* LuBi₁₆Mg₇O₄₈ (space group Fmmm): r2SCANh mean atomic volume 12.8 Å³/atom
* HgIn₂Se₃ (space group Pmma): r2SCAN+rVV10 mean atomic volume 31.1 Å³/atom
* Sr4Os6O19 (space group I23): DFT-r2SCAN mean atomic volume 13.4 Å³/atom
* Ge₂Sb₂Se₅ (space group P3̄m1): r2SCAN+rVV10 mean atomic volume 25.0 Å³/atom
* Ba₂₄Pt₃Ti₂₀SiO₇₂ (space group P3m1): DFT-r2SCAN mean atomic volume 13.2 Å³/atom
* Sc3TaRu4 (space group I4/mmm): DFT-r2SCAN mean atomic volume 16.1 Å³/atom
* half-Heusler ZrIrAs: r2SCANh mean atomic volume 19.0 Å³/atom
* Ag2TiO3 (space group C2/m): DFT-HSE06 mean atomic volume 13.3 Å³/atom [expt.: Ag2TiO3 (C2/c): volume = 13.18 Å³/atom (diffraction)]
* AgCdInPo₃ (space group C222₁): r2SCAN+rVV10 mean atomic volume 37.0 Å³/atom
* LaBi₃Te₆ (space group P2₁/m): DFT-r2SCAN mean atomic volume 36.7 Å³/atom
* Tl₂₄CaHg₇Br₄₀ (space group I4̄m2): HSEsol mean atomic volume 31.8 Å³/atom
* BaSrTa₂O₇ (space group Cmcm): r2SCAN+rVV10 mean atomic volume 14.2 Å³/atom [expt.: BaSrTa2O7 (Immm): volume = 14.35 Å³/atom (diffraction)]